PET-OMAD-S (machine-learned potential) run on Zn2STe (R3m) finished: heat of formation = -0.54 eV/atom
DFT-LDA run on YGaInN3 (Cm) finished: heat of formation = -0.89 eV/atom
MACE-MPA-0 (machine-learned potential) run on CsO3Cl (Pmn21) (remark: doubtful: it relaxed to a cell whose proportions differ from the given one's by over 8%) finished: heat of formation = -0.94 eV/atom [observed: CsO3Cl (R3m): formation enthalpy -395.8 kJ/mol (single crystal, 298 K)]
PET-OMat-S (machine-learned potential) run on tetragonal BaNi2As2 finished: heat of formation = -0.64 eV/atom
LAK run on Au3 Cu5 Sn8 (P2/m) (remark: doubtful: it includes the strain energy of another functional's geometry) finished: heat of formation = 0.09 eV/atom
r2SCAN+D3(BJ) run on ZrCl4 (P2/c) finished: heat of formation = -2.14 eV/atom [observed: formation enthalpy -230 kcal/mol (298 K)]
DFT (r2SCAN) run on C3 Mo1 Ta2 (C2/m) finished: heat of formation = -0.45 eV/atom
PBE+D3(BJ) run on TiS2 (P-3m1) finished: heat of formation = -1.43 eV/atom [observed: formation enthalpy -407.1 kJ/mol, or -1.406 eV/atom (hexagonal, 298 K)]
DFT (PBEsol) run on Mg3CdN2I2 (Cmm2) finished: heat of formation = -0.58 eV/atom
PET-MAD-S 1.6 (machine-learned potential) run on F8 Pb3 Sn1 (Pm-3m) finished: heat of formation = -2.52 eV/atom
optB88-vdW run on rock-salt zirconium mononitride (remark: doubtful: it includes the strain energy of another functional's geometry) finished: heat of formation = -2.19 eV/atom [observed: formation enthalpy -364.9 kJ/mol (NaCl type, 298 K)]
vdW-DF-cx run on Cr1 Hf1 N3 Ti1 (Imm2) (remark: doubtful: it includes the strain energy of another functional's geometry) finished: heat of formation = -1.51 eV/atom
DFT (PBE) run on ordered Al0.75In0.25 (Pm-3m) finished: heat of formation = 0.16 eV/atom
TPSS run on Ge4Bi3SbSe10 (Pm) (remark: doubtful: it includes the strain energy of another functional's geometry) finished: heat of formation = -0.28 eV/atom
DFT (PBE) run on Li3Al2GaO6 (P31m) finished: heat of formation = -2.29 eV/atom
r2SCAN+rVV10 run on CdI2-type ferrous bromide finished: heat of formation = -0.87 eV/atom [observed: formation enthalpy -249.8 kJ/mol (298 K)]
MACE-MPA-0 (machine-learned potential) run on Hf1 Si4 Ti1 Zr2 (Pm) finished: heat of formation = -0.86 eV/atom
DFT (PBE) run on In6Al2Te7S (Amm2) finished: heat of formation = -0.34 eV/atom
PET-MAD-S 1.6 (machine-learned potential) run on ordered Cs0.25Rb0.75Au (Im-3m) finished: heat of formation = -0.30 eV/atom
DFT (PBE) run on Hf1 Mo1 P1 (P-62m) finished: heat of formation = -0.97 eV/atom
DFT (PBEsol) run on Ba2 Sc1 Se5 Y1 (Cmc21) finished: heat of formation = -1.93 eV/atom
DFT (PBEsol) run on RuGeO4 (Cmmm) finished: heat of formation = -1.37 eV/atom
SevenNet-0+D3(BJ) (machine-learned potential) run on Al2 Ga2 In1 P5 (Imm2) finished: heat of formation = -0.43 eV/atom
PET-MAD-S 1.6 (machine-learned potential) run on Ag1 S3 Sb1 (C2/m) finished: heat of formation = -0.09 eV/atom
r2SCAN+rVV10 run on HfWV2O8 (Pmmm) (remark: doubtful: it includes the strain energy of another functional's geometry) finished: heat of formation = -2.79 eV/atom
PET-OMat-S (machine-learned potential) run on Na4BaS2I2 (P4/mmm) finished: heat of formation = -1.33 eV/atom
AM05 run on Ag1 Ge2 In1 O6 (R-3) (remark: doubtful: it includes the strain energy of another functional's geometry) finished: heat of formation = -1.24 eV/atom
DFT (PBE) run on Li2Pd3SN8 (R-3m) finished: heat of formation = 0.85 eV/atom
PBE+D3(BJ) run on As1 In1 S4 (P2/m), isolated sheet, number of layers: 1 finished: heat of formation = -0.11 eV/atom
DFT (PBEsol) run on AsP3Nb4O16 (P1) finished: heat of formation = -2.19 eV/atom
PET-OMat-S (machine-learned potential) run on In4AlGaAs2Sb4 (Cm) finished: heat of formation = -0.15 eV/atom
MACE-MPA-0+D3(BJ) (machine-learned potential) run on HfTiO4 (Pmmm) finished: heat of formation = -3.45 eV/atom [observed: HfTiO4 (orthorhombic alpha-PbO2 type, disordered, Pbcn): formation enthalpy -2034 kJ/mol (powder, 298 K, oxide-melt solution calorimetry with tabulated oxide enthalpies)]